First-principles data

crystal & space group & case & experiment & theory & bulk modulus [GPa] \\
\hline
BaSn$_{2}$Zn$_{2}$ & P4/nmm & - & - & r²SCAN & 50 \\
GdPdAl & P-62m & - & - & r²SCAN & 97 \\
K$_{3}$O$_{14}$V$_{5}$ & P31m & - & - & r2SCAN+rVV10 & 49 \\
HoS$_{2}$Sc & R$\bar{3}$m & - & - & GGA-PBE & 99 \\
CoGd$_{3}$Rh$_{2}$Sn$_{3}$ & P$\bar{6}$2m & - & - & r²SCAN & 108 \\
Cu$_{2}$Si$_{2}$Zr & I4/mmm & - & - & r²SCAN & 155 \\
CsCl-type AlRh & - & - & - & r²SCAN & 216 \\
AlO$_{3}$Tm & Pnma & - & - & GGA-PBE & 198 \\
ClLi$_{2}$P$_{3}$W$_{2}$ & P6$_{3}$/mmc & - & - & r²SCAN & 92 \\
As$_{3}$Fe$_{4}$P$_{2}$S$_{3}$ & P1 & - & - & r²SCAN & 140 \\
sapphire (Al$_{2}$O$_{3}$) & - & - & bulk modulus = 253 GPa (corundum, isothermal, ruby, powder XRD) & r2SCAN+U & 256 \\
MnO$_{3}$Sr & Pm$\bar{3}$m & - & MnO3Sr (4-layer polytype, P63/mmc): bulk modulus = 115.6 GPa (powder, synchrotron XRD in diamond anvil cell) & r²SCAN & 193 \\
VCr2Os2 & I4/mmm & - & - & GGA-PBE & 291 \\
Ge$_{2}$LaPd & Cmcm & - & - & r²SCAN & 97 \\
AlBe$_{2}$FeO$_{4}$ & P$\bar{3}$m1 & - & - & r2SCAN+U & 201 \\
Au$_{2}$BiIn$_{2}$ & P$\bar{3}$m1 & spin-unpolarized & - & r²SCAN & 69 \\
CoMnSn$_{4}$ & P4/nbm & - & - & r²SCAN & 67 \\
AuGeLi$_{2}$ & F$\bar{4}$3m & - & - & r²SCAN & 72 \\
EuPdSb & Pnma & - & - & r²SCAN & 76 \\
CaGaZn & P6$_{3}$/mmc & - & - & r²SCAN & 50 \\
LaCu4Zn & P-6m2 & - & - & r²SCAN & 102 \\
Cu$_{2}$S$_{4}$SiZn & Pmn2$_{1}$ & - & - & r²SCAN & 87 \\
monoclinic O$_{3}$V$_{2}$ & - & - & O3V2 (karelianite, corundum type, R-3c): bulk modulus = 175 GPa (300 K) & r2SCAN+U & 216 \\
NbNi$_{2}$Si$_{2}$ & I4/mmm & - & - & r²SCAN & 208 \\
NiSnV & P6$_{3}$/mmc & - & - & r²SCAN & 135 \\
As$_{2}$GdTeTh$_{2}$ & P6$_{3}$/mmc & - & - & r2SCAN+rVV10 & 90 \\
BLi$_{2}$O$_{4}$Y & I$\bar{4}$2m & - & - & r²SCAN & 165 \\
imiterite (Ag$_{2}$HgS$_{2}$) & P2$_{1}$/c & - & - & r²SCAN & 61 \\
Pd6InPb & Fm-3m & - & - & r²SCAN & 153 \\
GeLi$_{2}$MgO$_{4}$ & I$\bar{4}$m2 & - & - & r²SCAN & 132 \\
BCo$_{3}$P$_{2}$Ti$_{3}$ & P$\bar{6}$2m & - & - & r²SCAN & 210 \\
Cr$_{5}$O$_{10}$Rb$_{3}$ & Cm & - & - & r2SCAN+rVV10 & 103 \\